First-principles data

Compound & Symmetry & Functional & Mean atomic volume [A^3/atom] & measured \\
\hline
BaV$_{2}$O$_{6}$ & P-31m, No. 162 & r2SCAN & 13.6 & - \\
Sc$_{2}$Ti$_{4}$Ge$_{3}$N$_{3}$ & C2/c, No. 15 & r2SCAN & 13.5 & - \\
Cs2Al(NO3)5 & P3121 & r2SCAN & 15.3 & - \\
K$_{2}$Ce$_{2}$S$_{5}$ & Cmce, No. 64 & r2SCAN+rVV10 & 25.0 & - \\
La$_{2}$PdAg & P2$_{1}$/m, No. 11 & r2SCAN & 27.3 & - \\
Sr2Ga5Ge & Cmcm & r2SCAN & 22.6 & - \\
Mg$_{3}$Pd$_{2}$Ga$_{7}$ & C2/c, No. 15 & r2SCAN & 17.6 & - \\
Ca2CoZnN & P4/mmm & r2SCAN & 17.9 & - \\
K$_{2}$ZnGeTe$_{4}$ & I-42m, No. 121 & r2SCAN+rVV10 & 31.4 & - \\
Mg$_{2}$MnSc$_{2}$S$_{6}$ & C2/m, No. 12 & r2SCAN & 19.4 & - \\
Mg$_{3}$Pd$_{2}$Zn$_{2}$Ga$_{4}$ & P-3m1, No. 164 & r2SCAN & 17.3 & - \\
SrCu2SiP & I4mm & r2SCAN & 16.9 & - \\
ScZr$_{3}$ & P6$_{3}$/mmc, No. 194 & r2SCAN & 23.6 & - \\
Ni$_{6}$Sn$_{2}$Si & P-62m, No. 189 & r2SCAN & 13.2 & - \\
Sc$_{2}$PtCu$_{2}$ & Immm, No. 71 & r2SCAN & 16.5 & - \\
Ge$_{3}$AsTe$_{6}$ & P2$_{1}$/m, No. 11 & r2SCAN+rVV10 & 28.9 & - \\
Mg$_{14}$NiCoO$_{16}$ & Pmmm, No. 47 & r2SCAN+U & 9.3 & - \\
Sr3Sb2 & P-3m1 & r2SCAN+rVV10 & 38.1 & - \\
Sc$_{8}$Ta & I4/mmm, No. 139 & r2SCAN & 23.9 & - \\
Pd2AuIn & P4/mmm & r2SCAN & 16.6 & - \\
Fe$_{2}$CoPdN & P4/mmm, No. 123 & r2SCAN & 11.2 & - \\
K$_{3}$YPu$_{2}$S$_{6}$ & C2/m, No. 12 & r2SCAN+rVV10 & 26.4 & - \\
K4Mo5O15(SeO3)2·2H2O & C2 & r2SCAN & 14.5 & volume = 14.45 Å³/atom (293 K, diffraction) \\
PdPtSi & Pnma, No. 62 & r2SCAN & 14.5 & - \\